Computed values

We ran GGA-PBEsol on GeO16Si6Sn (C2) and found that its polycrystalline shear wave velocity is 3.158 km/s and its Debye temperature (elastic) is 407.6 K.
When a neutral Sn vacancy in Au5CuSn6 (R-3) (24-atom cell) is calculated with WC, the mean density of states in a window of roughly ±0.4 eV centred on EF is 0.369 states/eV per atom.
When SiTi (Cmmm) is calculated with DFT-LDA (remark: doubtful: it includes the strain energy of another functional's geometry), the formation energy per atom is -0.60 eV atom⁻¹. When SiTi (orthorhombic, Pnma) is measured, the formation enthalpy is -39.2 kcal/mol.
We ran SevenNet-0 (machine-learned potential) on AlBiV (P3112) and found that its GH is 9.53 GPa, its VRH Young's modulus is 27.27 GPa, its C11 is 75.25 GPa, its C12 is 50.67 GPa, its C13 is 59.56 GPa and its C33 is 123.7 GPa.
When a two-dimensional (2D) nanosheet of S5SeTa3 is calculated with GGA-PBE (remark: doubtful), the electron work function is 4.90 eV.
We ran DFT-LDA on Ga3AlO6 (Cm) (remark: doubtful: it includes the strain energy of another functional's geometry) and found that its formation energy per atom is -2.41 eV atom⁻¹.
When the (11-20) surface of MoN2Zr (P-6m2) (7.5 Å slab) is calculated with GGA-PBEsol, the specific surface energy is 1.86 J m-2.
We ran GGA-PBE on C substituting for N (site 2 of 4) in Ge2TiSiN4O2 (P1) (12.5% C) and found that its net μ_spin per cell is 1 Bohr magnetons and its largest atomic spin magnetic moment is 0.241 Bohr magnetons.
When beta-MoTe2 is calculated with PBE+D3(BJ), the cell length a is 6.332 Å, the unit-cell edge length b is 3.460 Å, the cell length c is 13.20 Å, the D_calc is 8.085 g cm⁻³, the mean NN distance is 2.722 Å and the ∠(a, c) of the conventional cell is 94.20 degrees. In experiments on it, a = 6.328, b = 3.477 Å (1T' monoclinic, 300 K, monoclinic setting, neutron powder diffraction, on the paper's own axes) and the density is 7.67 g/cm³ (β, monoclinic).
When a two-dimensional (2D) nanosheet of ordered Mo0.25W0.75S2 is calculated with optB86b-vdW, the E_vac − E_VBM is 5.94 eV.
We ran DFT-LDA on the (100) surface of AgTi (P4/nmm) (5.7 Å slab) and found that its specific surface energy is 1.99 J m-2.
When a Sb dopant on a Cd site (Sb(Cd)) in CdMgO6Sn2 (R3) (1 in every 4 substituted) is calculated with GGA-PBEsol, the cell length a is 5.439 Å, the cell length c is 14.43 Å, the mean dopant-site bond length (CN = 6) is 2.313 Å and the change in average atomic volume is 1.528 %.
When a two-dimensional (2D) nanosheet of HfSSe (P3m1) (1L) is calculated with GGA-PBE, the E_vac − E_VBM is 5.74 eV.
We ran GGA-PBE on BaSr2Ca3Hg4 (Pm) and found that its mean atomic volume is 32.4 Å^3/atom.
We ran PBE0@PBE on a two-dimensional (2D) nanosheet of HfPtS4 (P2/m) (2 monolayers) and found that its E_vac − E_VBM is 6.92 eV.
When the (100) surface of ordered AlSe0.5S0.5 (Pmn21) (7.5 Å slab) is calculated with DFT-LDA, the computed direct band gap is 1.286 eV.
When a neutral Ba interstitial in BaSrCd4P4 (C2/m) (30-atom cell) is calculated with r2SCAN+D4, the computed width of the largest electronic gap close to EF is 1.114 eV and the computed HOMO-LUMO energy gap ΔEHL is 0.000 eV.
We ran GGA-PBEsol on the (110) surface of TiSnSe4 (Imma) (7.8 Å film) and found that its specific surface energy is 0.30 J m-2.
When a Bi dopant on a Si site (Bi(Si)) (site 1 of 2) in ordered Ba0.5Sr0.5Si2 (P-3m1) (1 in every 16 substituted) is calculated with RPBE, the mean density of states in a window of roughly ±0.4 eV centred on EF is 0.274 states/eV per atom.
When a Se dopant on a Sb site (Se(Sb)) (site 1 of 3) in BiSbTe2 (P3m1) (1 in every 9 substituted) is calculated with PBE+D3 (remark: doubtful), the substitution energy E_sub is -0.04 eV.
We ran GGA-PBEsol on F2HfO2Zn (Cm) (remark: doubtful) and found that its harmonic mean of the directional hole effective masses is 3.073 mₑ.
We ran r²SCAN on an Al dopant on a Ga site (Al(Ga)) in Co3Ga (P63/mmc) (1 in every 6 substituted) and found that its mean density of states in a window of roughly ±0.4 eV centred on EF is 1.044 states/eV per atom, its spin polarisation in the vicinity of the Fermi level is -70.16 %, its net μ_spin per cell is 27.85 Bohr magnetons and its largest atomic spin magnetic moment is 1.693 Bohr magnetons.
We ran r²SCAN on CaEu (P-6m2) and found that its mean carrier speed at the Fermi energy is 3.225 10⁵ m/s and its largest atomic spin magnetic moment is 7.427 Bohr magnetons.
When Ca2O4Pb (Pbam) is calculated with HSE06@PBE, the computed band gap is 2.57 eV. When it is measured, the band gap is 2.94 eV (orthorhombic, powder).
We ran GGA-PBE on the (010) surface of m-Li2O3Zr (4.5 Å slab) and found that its E_vac − E_VBM is 4.76 eV.
When an Al dopant on a Ni site (Al(Ni)) in CoNiPt2Si4 (Pm) (1 in every 4 substituted) is calculated with r²SCAN, the mean density of states in a window of roughly ±0.4 eV centred on EF is 0.296 states/eV per atom.
When a neutral Ga antisite on the Al site (Ga(Al)) (site 1 of 2) in Al2BGaN4 (Fmm2) (32-atom cell, chemical potentials of the pure elements) is calculated with PET-OMat-S (machine-learned potential), the formation energy E_f is 1.85 eV.
We ran revPBE on the (110) surface of B1 InN (11.7 Å slab) and found that its mean density of states in a window of roughly ±0.2 eV centred on EF is 0.178 states/eV per atom.
When a two-dimensional (2D) nanosheet of HfS2Se2Sn (Pm) (1L) is calculated with HSE (remark: doubtful), the EA is 6.12 eV.
When Cd2Hg3SeTe4 (Imm2) is calculated with GGA-PBE (remark: without LO-TO splitting), the highest-frequency Γ mode without LO–TO splitting is 155 cm⁻¹.
When the (110) surface of TiMoNi4 (C2/m) (10.1 Å film) is calculated with GGA-PBEsol, the mean NN distance is 2.450 Å, the film thickness t from the outermost nuclear positions is 8.884 Å and the shortest interatomic contact is 2.374 Å.
When the (110) surface of GeSiW (I4mm) (4.6 Å slab) is calculated with PET-OMat-S (machine-learned potential), the specific surface energy is 1.71 J m-2.